First-principles data

[PBE] NbTaN2 (C2/m), pressure: 1.5 GPa: electronic DOS in a window of about ±0.2 eV centered on the Fermi energy = 0.362 states/eV per atom
[r2SCAN] SnNbSr2O6 (P4/mmm): electronic DOS in a window of about ±0.2 eV centered on the Fermi energy = 0.354 states/eV per atom
[revTPSS] BiPtMn (P42/mmc): electronic DOS in a window of about ±0.2 eV centered on the Fermi energy = 0.477 states/eV per atom, spin polarization ratio near the Fermi energy = -11.82 %, maximum spin magnetic moment on a single atom = 4.195 μB
[PBE] Co3Pd (Pmmm): electronic DOS in a window of about ±0.2 eV centered on the Fermi energy = 0.995 states/eV per atom, ⟨v_F⟩ = 2.999 10⁵ m/s, spin polarization ratio near the Fermi energy = -71.94 %, maximum spin magnetic moment on a single atom = 1.800 μB
[LDA] GaTi6As (P-6m2), ε_biax = +1% in the (0001) plane: electronic DOS in a window of about ±0.2 eV centered on the Fermi energy = 0.926 states/eV per atom
[RPBE] RuO2 (P42/mnm): electronic DOS in a window of about ±0.2 eV centered on the Fermi energy = 0.592 states/eV per atom
[PBEsol] SnGe (I-4m2), ε_biax = +0.8% in the (001) plane: electronic DOS in a window of about ±0.2 eV centered on the Fermi energy = 0.121 states/eV per atom, strain energy per atom = 0.779 meV per atom, mean in-plane normal stress in the tension-positive convention = 0.614 GPa
[r2SCAN] NbTaC2 (Pmmn), using the TaNbN2 cell parameters: electronic DOS in a window of about ±0.2 eV centered on the Fermi energy = 0.300 states/eV per atom
[LDA (VWN)] Ag (Im-3m) (remark: doubtful): electronic DOS in a window of about ±0.2 eV centered on the Fermi energy = 0.279 states/eV per atom
[PBEsol] PtVSi (F-43m): electronic DOS in a window of about ±0.2 eV centered on the Fermi energy = 0.812 states/eV per atom, ⟨v_F⟩ = 1.681 10⁵ m/s, spin polarization ratio near the Fermi energy = 95.56 %, maximum spin magnetic moment on a single atom = 0.977 μB
[PBEsol] AuIrLi (Imma), -3.6% strain along [100], no Poisson relaxation: electronic DOS in a window of about ±0.2 eV centered on the Fermi energy = 0.359 states/eV per atom, σ (uniaxial, tension positive) = -13.32 GPa
[r2SCAN] Nb (Im-3m): electronic DOS in a window of about ±0.2 eV centered on the Fermi energy = 1.464 states/eV per atom, ⟨v_F⟩ = 5.790 10⁵ m/s, direction-averaged ω_p = 9.261 eV, orientationally averaged ρλ figure of merit = 3.970 10⁻¹⁶ Ω m² [experiment: plasma energy = 7.21 eV (from infrared Drude fit, optical), product of resistivity and mean free path = 3.72 10⁻¹⁶ Ω m² (the material constant of Mayadas et al.)]
[PW91] awaruite (FeNi3): electronic DOS in a window of about ±0.2 eV centered on the Fermi energy = 0.758 states/eV per atom, ⟨v_F⟩ = 2.927 10⁵ m/s, spin polarization ratio near the Fermi energy = -58.95 %, maximum spin magnetic moment on a single atom = 2.914 μB [experiment: ordered moment = 3 μB (for Fe, ordered alloy, approximate value, neutron scattering)]
[LDA] ReWS4 (P-6m2) (remark: doubtful: the run may have ended in a false, metastable or unconverged electronic or spin state): electronic DOS in a window of about ±0.2 eV centered on the Fermi energy = 0.596 states/eV per atom, spin polarization ratio near the Fermi energy = 3.92 %, maximum spin magnetic moment on a single atom = 0.172 μB
[LDA] Zn2AuHf3 (P-3m1): electronic DOS in a window of about ±0.2 eV centered on the Fermi energy = 0.968 states/eV per atom
[PBEsol] MnBiO3 (R3m) (remark: doubtful): electronic DOS in a window of about ±0.2 eV centered on the Fermi energy = 0.133 states/eV per atom, spin polarization ratio near the Fermi energy = 91.15 %
[r2SCAN+D3(BJ)] CuAgN (P-6m2): electronic DOS in a window of about ±0.2 eV centered on the Fermi energy = 0.376 states/eV per atom, ⟨v_F⟩ = 5.492 10⁵ m/s
[PBE] ReHfS2Se2 (P-6m2), ε_biax = +3.6% in the (0001) plane: electronic DOS in a window of about ±0.2 eV centered on the Fermi energy = 0.356 states/eV per atom
[PBEsol] Ni6SbTe2 (I4mm), ε_biax = +2% in the (110) plane: electronic DOS in a window of about ±0.2 eV centered on the Fermi energy = 0.718 states/eV per atom
[PBE] Nb2Si3C5 (P3m1): electronic DOS in a window of about ±0.2 eV centered on the Fermi energy = 0.379 states/eV per atom
[LDA] Cu3Co (P-6m2): electronic DOS in a window of about ±0.2 eV centered on the Fermi energy = 0.741 states/eV per atom, ⟨v_F⟩ = 3.899 10⁵ m/s, spin polarization ratio near the Fermi energy = -52.11 %, maximum spin magnetic moment on a single atom = 1.470 μB
[PBE] Ga3AlAs2Bi2 (Pm), +2% biaxial strain in the (001) plane, other dimensions held: electronic DOS in a window of about ±0.2 eV centered on the Fermi energy = 0.093 states/eV per atom, strain energy per atom = 7.497 meV per atom, mean in-plane normal stress in the tension-positive convention = 2.076 GPa
[PBEsol] Pb2Ru3La (P6/mmm): electronic DOS in a window of about ±0.2 eV centered on the Fermi energy = 1.134 states/eV per atom, spin polarization ratio near the Fermi energy = -13.49 %, maximum spin magnetic moment on a single atom = 0.214 μB
[LDA] As2SeTe2 (C2/m), using the Sb2SeTe2 cell parameters (remark: doubtful): electronic DOS in a window of about ±0.2 eV centered on the Fermi energy = 0.158 states/eV per atom
[PBEsol] ZrWS4, 2D sheet, uniaxial strain of +1% in the sheet plane, transverse to the shortest primitive vector: electronic DOS in a window of about ±0.2 eV centered on the Fermi energy = 0.566 states/eV per atom
[r2SCAN+rVV10] PbSi3C2Ge2 (Cmm2), at 5 GPa: electronic DOS in a window of about ±0.2 eV centered on the Fermi energy = 0.238 states/eV per atom
[r2SCAN] TiCu (Pm-3m), using the CuZr cell parameters (remark: doubtful): electronic DOS in a window of about ±0.2 eV centered on the Fermi energy = 0.662 states/eV per atom, spin polarization ratio near the Fermi energy = -4.81 %
[PBE] Rh6MoW (P-6m2): electronic DOS in a window of about ±0.2 eV centered on the Fermi energy = 0.819 states/eV per atom
[PBE] YH3 (Fm-3m), +2.4% biaxial strain in the (001) plane, other dimensions held (remark: doubtful): electronic DOS in a window of about ±0.2 eV centered on the Fermi energy = 0.074 states/eV per atom
[WC] NiCuSn3 (P3m1): electronic DOS in a window of about ±0.2 eV centered on the Fermi energy = 0.494 states/eV per atom
[LDA] NiCoFeMn (P2/m), -2.25% (001) biaxial strain, out-of-plane dimension fixed: electronic DOS in a window of about ±0.2 eV centered on the Fermi energy = 1.460 states/eV per atom, ⟨v_F⟩ = 2.279 10⁵ m/s, spin polarization ratio near the Fermi energy = 10.72 %, maximum spin magnetic moment on a single atom = 2.118 μB
[PBE] rutile VO2 (P42/mnm), at 3 GPa: electronic DOS in a window of about ±0.2 eV centered on the Fermi energy = 0.498 states/eV per atom, spin polarization ratio near the Fermi energy = 95.52 %, maximum spin magnetic moment on a single atom = 1.046 μB, ΔH with respect to the anatase phase = -48.06 meV per atom